Computed values

At the PBE level, trigonal ordered Si<sub>1.5</sub>Ge<sub>0.5</sub>C in P3m1, no. 156 shows a cell volume per atom of 13 Å³ per atom. According to GW (G₀W₀@PBE), PbGe3Se4 in Pm (+1.5% biaxial strain in the (001) plane) has a calculated E<sub>g</sub>^dir of 1.282 eV. At the PBEsol level, monoclinic ordered In<sub>0.5</sub>Ga<sub>0.5</sub>As in Cm, no. 8 shows a length of lattice vector a of 13.76 angstrom, a b-axis lattice constant of 4.148 angstrom, a length of lattice vector c of 7.213 angstrom, a density ρ of 5.478 g cm⁻³, a mean nearest-neighbor separation of 2.498 angstrom and a ∠(a, c) of the conventional cell of 99.89 degrees. At the LDA level, tetragonal GeHfZn<sub>2</sub> in P4/mmm, no. 123 shows an average DOS within approximately ±0.2 eV of the Fermi level of 0.344 states/eV per atom and a mean magnitude of the group velocity on the Fermi surface of 7.557 10⁵ m/s. At the WC level, rhombohedral N<sub>5</sub>NbTi<sub>4</sub> in R-3m, no. 166 (+1.6% uniaxial strain along [0001]) shows an average DOS within approximately ±0.2 eV of the Fermi level of 0.416 states/eV per atom. At the PBEsol level, tetragonal ordered Cs<sub>0.5</sub>Rb<sub>0.5</sub>PbI<sub>3</sub> in P4/mmm, no. 123 shows a calculated E<sub>g</sub>^dir of 1.197 eV. At the SevenNet-0+D3(BJ) (machine-learned potential) level, trigonal ordered In<sub>0.25</sub>Ga<sub>0.75</sub>Te<sub>0.5</sub>Se<sub>0.5</sub> in P3m1, no. 156 (-2.4% biaxial strain in the (0001) plane, other dimensions held) shows an E<sub>strain</sub> of 8.598 meV per atom and an average of the two in-plane principal stresses (tension taken as positive) of -2.147 GPa. According to MACE-MPA-0 (machine-learned potential), fluorite-type Al2Cu in Fm-3m has a modulus of rigidity (Hill average) of 52.13 GPa, a VRH-averaged elastic modulus E of 133.1 GPa, an elastic constant C<sub>11</sub> of 161.5 GPa, an elastic constant C<sub>12</sub> of 68.29 GPa, an elastic constant C<sub>44</sub> of 56.19 GPa and a VRH Poisson's ratio of 0.277. When Al2Cu (I4/mcm) is measured, the shear modulus is 41.4 GPa (4.2 K, ultrasonic pulse-echo) and the Poisson's ratio is 0.34 (4.2 K, ultrasonic pulse-echo). When Al2Cu (body-centred tetragonal, I4/mcm) is measured, the Young's modulus is 105 GPa.